MACE-MPA-0 (machine-learned potential) gives ScPd2Sb (Fm-3m) an atomic volume of 18 Å^3/atom. DFT-PBEsol predicts that Al5Ni2Hf (No. 139) has an atomic volume of 14 Å^3/atom. When unstrained ZrGeO4 (I41/a) is measured, the volume is 10.41 Å³/atom (diffraction). DFT (r2SCAN) gives scheelite-type zirconium orthogermanate ((001) in-plane biaxial strain of -1.5%) an atomic volume of 10 Å^3/atom. Experimentally, SiC (P3m1) has a volume of 10.33 Å³/atom (diffraction). GFN1-xTB (tight binding) predicts that 21R-SiC (R3m) has an atomic volume of 11 Å^3/atom.